Computed values

WC-type BRu, +1.2% (11-20) biaxial strain; r2SCAN; density of states within about 0.2 eV of the Fermi level 0.263 states/eV per atom; mean Fermi velocity 6.913 10⁵ m/s; energy relative to the unstrained cell 6.398 meV/atom; mean in-plane stress, positive in tension 8.325 GPa
CrO3Pr (#167); SCAN+rVV10; density of states within about 0.2 eV of the Fermi level 1.040 states/eV per atom; spin polarisation near the Fermi level 100 %; largest spin moment on one atom 2.752 μB [experimental value: CrO3Pr (orthorhombic perovskite, Pnma): ordered moment 2.34 μB (for Cr, 10 K, neutron powder diffraction)]
Hf3SSe2Te3 (#156); rVV10; density of states within about 0.2 eV of the Fermi level 0.220 states/eV per atom; shear modulus (Hill average) 20.35 GPa; Young's modulus (Hill average) 50.47 GPa; elastic constant C11 90.34 GPa; elastic constant C12 19.26 GPa; elastic constant C13 12.96 GPa
ordered Ta1.5Nb2.5Pt (#38), [010]–[100] shear strain: +2.4%; r2SCAN; density of states within about 0.2 eV of the Fermi level 1.034 states/eV per atom; energy relative to the unstrained cell 1.689 meV/atom; shear stress 1.366 GPa
ZnZr (P4/nmm); PBEsol; density of states within about 0.2 eV of the Fermi level 0.690 states/eV per atom; mean Fermi velocity 3.781 10⁵ m/s; Drude plasma energy (mean over directions) 4.657 eV; Drude plasma energy (in the basal plane) 5.119 eV; resistivity times mean free path, ρλ (mean over directions) 11.16 10⁻¹⁶ Ω m²; resistivity times mean free path, ρλ (in the basal plane) 8.893 10⁻¹⁶ Ω m²
Ag2InLaSi (#107); optB88-vdW; density of states within about 0.2 eV of the Fermi level 0.393 states/eV per atom
C2CoLa (#38); r2SCAN; density of states within about 0.2 eV of the Fermi level 0.325 states/eV per atom; mean Fermi velocity 1.978 10⁵ m/s
Ba2F2OSe2Ta2 (#139); PBEsol; density of states within about 0.2 eV of the Fermi level 0.400 states/eV per atom; shear modulus (Hill average) 43.88 GPa; Young's modulus (Hill average) 112.3 GPa; elastic constant C11 216.3 GPa; elastic constant C12 63.01 GPa; elastic constant C13 45.08 GPa
V4WZr (#216), external pressure of 3 GPa; optB88-vdW; density of states within about 0.2 eV of the Fermi level 1.419 states/eV per atom
PbSi3C3Sn (Pm); r2SCAN; density of states within about 0.2 eV of the Fermi level 0.288 states/eV per atom
Al2InZr (#119); HSE06; density of states within about 0.2 eV of the Fermi level 0.276 states/eV per atom; mean Fermi velocity 7.632 10⁵ m/s; shear modulus (Hill average) 78.37 GPa; Young's modulus (Hill average) 186.7 GPa; elastic constant C11 180.2 GPa; elastic constant C12 83.92 GPa
CoZn2Al6 (P-62m); HSE06; density of states within about 0.2 eV of the Fermi level 0.306 states/eV per atom
AlCuV2 (#123); revTPSS; density of states within about 0.2 eV of the Fermi level 0.880 states/eV per atom; mean Fermi velocity 3.104 10⁵ m/s
CSi3 (#115); PBEsol; density of states within about 0.2 eV of the Fermi level 0.160 states/eV per atom; mean Fermi velocity 4.223 10⁵ m/s; Drude plasma energy (mean over directions) 2.133 eV; Drude plasma energy (in the basal plane) 2.314 eV; resistivity times mean free path, ρλ (mean over directions) 51.41 10⁻¹⁶ Ω m²; resistivity times mean free path, ρλ (in the basal plane) 43.33 10⁻¹⁶ Ω m²
Ir3MgTi2 (#123); HSE06; density of states within about 0.2 eV of the Fermi level 0.366 states/eV per atom
GeLa2Ru (#38); optB88-vdW; density of states within about 0.2 eV of the Fermi level 0.738 states/eV per atom; mean Fermi velocity 3.170 10⁵ m/s
1T-S2Ti, [1-100]–[11-20] shear strain: +3.6%; r2SCAN+D3(BJ); density of states within about 0.2 eV of the Fermi level 0.075 states/eV per atom; energy relative to the unstrained cell 4.831 meV/atom; shear stress 2.231 GPa
Ga2ScZn (#166); MS2; density of states within about 0.2 eV of the Fermi level 0.344 states/eV per atom; mean Fermi velocity 6.058 10⁵ m/s
Ge2TaV2Zr (#99); WC; density of states within about 0.2 eV of the Fermi level 0.430 states/eV per atom
C3Ta2TiV3 (#156); PBEsol; density of states within about 0.2 eV of the Fermi level 0.652 states/eV per atom
CGe2Pb2Sn (#119); OFR2; density of states within about 0.2 eV of the Fermi level 0.260 states/eV per atom
IrSi3Y (#107); rev-vdW-DF2; density of states within about 0.2 eV of the Fermi level 0.274 states/eV per atom
BiCu4Sn (#216); HISS; density of states within about 0.2 eV of the Fermi level 0.379 states/eV per atom
YCu4Ag (F-43m); optB86b-vdW; density of states within about 0.2 eV of the Fermi level 0.587 states/eV per atom